DFT results

formula; space group; case; theory; remark; result; measured
Ga₂Al₂PN₃; Fmm2; -; optB88-vdW; -; calculated energy band gap 1.16 eV; -
WMoO6; P4cc; neutral W vacancy, 32-atom cell; PBEsol; doubtful; maximum local spin moment 0.998 Bohr magnetons; -
SnSiO4; Cmmm; (010) surface, 9.8 Å film; PBE0@PBE; -; calculated lowest direct bandgap 3.690 eV; -
BaCaZrHfO₆; F-43m; -; PBEsol; -; maximum zone-centre phonon frequency ω_max of the modelled cell 850.8 cm^-1; -
trigonal Se; -; -; PBE; doubtful: the k-mesh, or the interpolation on it, may be too coarse; "a-axis length 4.594 angstrom; cell length c 5.032 angstrom"; a = 4.364, c = 4.959 Å (grey, hexagonal (A8), 293 K)
NaBeSb; P6₃/mmc; Al replacing Be, under -1.6% of biaxial strain in the (0001) plane, 1 in 8; PBEsol+D3; doubtful; "net magnetic moment of the simulation cell (spin only) 0.491 Bohr magnetons; maximum local spin moment 0.037 Bohr magnetons"; -
NbWSe₃Te; P3m1; -; RPBE; doubtful: the average over energy may be far from the value at the Fermi level itself, and can even change the other way; electronic density of states near the Fermi level (within about 0.4 eV) 0.463 states/eV per atom; -
NiFe; C2; (100)-oriented surface, 4.0 Å film; PBEsol; -; total magnetic moment per atom 1.75 Bohr magnetons per atom; -
ScGaN₂; P3m1; (11-20)-oriented surface, 10.1 Å film; PBEsol; -; electron affinity χ 2.44 eV; -
LaLu₃N₄; Pm-3m; -; LDA; doubtful: the cell and its end members may not have kept one structure; mixing energy relative to LuN and LaN in the Fm-3m structure 168.0 meV/atom; -
PbBr2; P3m1; sheet, 2 layers; HSE06@PBE; -; ionization potential (IP) 7.41 eV; -
Al₄AsSb₃; Cm; -; PBEsol; -; "a-axis length 14.17 angstrom; b-axis lattice constant 4.280 angstrom; cell length c 7.402 angstrom"; -
ScNb2VB4; Amm2; Mn substituting for V, 1 in 4; r2SCAN; -; "electronic density of states near the Fermi level (within about 0.4 eV) 0.425 states/eV per atom; degree of spin polarisation around EF 3.10 %; net magnetic moment of the simulation cell (spin only) 2.022 Bohr magnetons; maximum local spin moment 2.723 Bohr magnetons"; -
Pt₄GeSi; C2/m; neutral antisite Pt on the Si sublattice, 24-atom cell; PBEsol; -; electronic density of states near the Fermi level (within about 0.4 eV) 0.388 states/eV per atom; -
InAlAsSb; P3m1; neutral antisite Sb on the As sublattice (next to 4 In), 36-atom cell, from the pure elements; PBEsol; -; E_form 0.36 eV; -
In₃Ga₂PAs₄; R3m; (11-20)-oriented surface, 6.3 Å film; vdW-DF; doubtful: it includes the strain energy of another functional's geometry; E_surf 0.53 J/m2; -
LaPd₂Sb₂; P4/nmm; -; WC; -; electronic density of states near the Fermi level (within about 0.4 eV) 0.403 states/eV per atom; -
InBPSb; P3m1; (11-20)-oriented surface, 5.8 Å film; PBEsol; -; E_surf 0.59 J/m2; -
Fe2CoNi; Cm; -; r²SCAN+rVV10; -; total magnetic moment per atom 2.04 Bohr magnetons per atom; -
PtTe; R-3m; (11-20)-oriented surface, 7.9 Å film; vdW-DF-C09; -; electronic density of states near the Fermi level (within about 0.2 eV) 0.483 states/eV per atom; -
InAl3; Pmmm; (110) surface, 9.6 Å film; PBE; -; "mean nearest-neighbour distance 2.863 angstrom; distance between the top and bottom atomic planes of the slab 7.841 angstrom; separation of the closest pair of atoms 2.736 angstrom"; -
Hf₃ZrSe₈; P-3m1; 2D sheet, 1 layer; PBE+D3(BJ); -; E_f -1.23 eV per atom; -
NbVO₅; Cm; Sn replacing Nb, 1 in 4; r²SCAN+rVV10; -; substitution energy E_sub 6.34 eV; -
rhombohedral Al₄C₃; -; (10-11)-oriented surface, 8.7 Å film; SevenNet-0+D3(BJ) (machine-learned potential); -; E_surf 1.88 J/m2; -
NiTe; R-3m; 2D sheet, 3 layers; LDA; -; work function Φ 4.73 eV; -
SiGe₃C₂O₂S₂; P1; -; PBE; -; volume per atom 17.7 Å³ per atom; -
InS; P6₃/mmc; 2D sheet, 4 layers; LDA; -; calculated lowest direct bandgap 0.884 eV; bulk InS (β, orthorhombic): smallest direct gap = 2.58 eV
MnP-type IrSi; -; (001)-oriented surface, 9.4 Å film; PBE; -; work function Φ 4.67 eV; IrSi (Pnma): work function = 5.08 eV (photoemission in UHV)
NbS₂; -; 2D sheet; r2SCAN; -; work function Φ 5.49 eV; -
AlAs; I-4m2; Sn replacing As, under +1.5% of biaxial strain in the (001) plane, 1 in 27; PBE; -; "a-axis length 4.114 angstrom; cell length c 5.687 angstrom; ⟨d⟩ from the doped site to its 4 NNs 2.629 angstrom; lattice volume change on a per-atom basis 0.512 %"; -
zinc-blende InBi; -; (110)-oriented surface, 12.1 Å film; SevenNet-0 (machine-learned potential); -; E_surf 0.30 J/m2; -
MgZn₄Te₅; Cm; -; PBE; -; "calculated largest energy gap near the Fermi level 1.275 eV; calculated energy gap between occupied and unoccupied states 1.275 eV"; -